First-principles data

- Rh5Be4Ge (R-3m): r²SCAN average volume per atom 11.2 Å³/atom
- GdRhIn (P-62m): GGA-PBE average volume per atom 21.9 Å³/atom; vs expt.: volume = 21.29 Å³/atom (diffraction)
- ThSbSe (P4/nmm): r2SCAN+rVV10 average volume per atom 26.6 Å³/atom
- La2Nb2N5F (Cm): r2SCANh average volume per atom 13.7 Å³/atom
- U2O3(PO4)2 (I4/mmm): r²SCAN average volume per atom 18.5 Å³/atom
- MnCuGe (F-43m): r²SCAN average volume per atom 15.7 Å³/atom
- La2ZnTiO6 (R-3): HSE average volume per atom 12.2 Å³/atom; vs expt.: La2ZnTiO6 (P21/c): volume = 12.33 Å³/atom (diffraction)
- RbHf2S4 (P21/m), no spin: r2SCAN+rVV10 average volume per atom 26.0 Å³/atom
- KPb2AcO6 (Pmn21): r²SCAN average volume per atom 15.3 Å³/atom
- Bi2O(SO4)2 (C2): GGA-PBE average volume per atom 16.2 Å³/atom; vs expt.: Bi2O(SO4)2 (P-1): volume = 13.49 Å³/atom (diffraction)
- NaLi2AlH6 (C2/c): r²SCAN average volume per atom 9.1 Å³/atom
- LiZnInP2 (P-4m2): r²SCAN average volume per atom 19.6 Å³/atom
- Li4Ge (Pnma): r²SCAN average volume per atom 16.1 Å³/atom
- Li3SCl (P63mc): r²SCAN average volume per atom 17.8 Å³/atom
- RbNbO3 (I4/mmm), no spin: r²SCAN average volume per atom 34.1 Å³/atom; vs expt.: RbNbO3 (P-1): volume = 17.27 Å³/atom (diffraction)
- Mg2CoMnO4 (P2): r2SCAN+U average volume per atom 9.8 Å³/atom
- TlHfO2F (Pnma): r2SCAN+rVV10 average volume per atom 15.4 Å³/atom
- sodium lutetium double tungstate (P2): r²SCAN average volume per atom 12.4 Å³/atom
- copper chromium disulfide (R-3m): r²SCAN average volume per atom 18.4 Å³/atom; vs expt.: CuCrS2 (R3m): volume = 16.35 Å³/atom (diffraction)
- hafnium(IV) nitride (R-3m): GGA-PBE average volume per atom 12.2 Å³/atom; vs expt.: Hf3N4 (I-43d): volume = 10.75 Å³/atom (diffraction)
- CsMnTe2 (C2/c): GGA-PBE average volume per atom 40.5 Å³/atom
- La5CAs3 (P63/mcm), no spin: r²SCAN average volume per atom 26.3 Å³/atom
- As2S (Pmmn): r2SCAN+rVV10 average volume per atom 25.3 Å³/atom
- Eu2SiSe4 (P21): r²SCAN average volume per atom 27.4 Å³/atom
- ilmenite-type sodium manganese trichloride: r2SCAN+U+rVV10 average volume per atom 22.9 Å³/atom; vs expt.: volume = 23.36 Å³/atom (diffraction)
- tungsten(VI) oxide (I4/mcm): GGA-PBEsol average volume per atom 13.9 Å³/atom; vs expt.: WO3 (P21/c): volume = 13.24 Å³/atom (diffraction)
- Gd2ZnIn (Fm-3m): GGA-PBE average volume per atom 25.8 Å³/atom
- Ti3Co4GeSi2 (P3m1): r²SCAN average volume per atom 13.1 Å³/atom
- Li3Sc2Mg2B2 (P-6m2): r²SCAN average volume per atom 18.2 Å³/atom
- EuBeCl4 (I41/amd): r²SCAN average volume per atom 25.4 Å³/atom
- RaMnCrO4 (Cc): r²SCAN average volume per atom 16.9 Å³/atom
- K4MgTe3O12 (Im-3m): r²SCAN average volume per atom 12.5 Å³/atom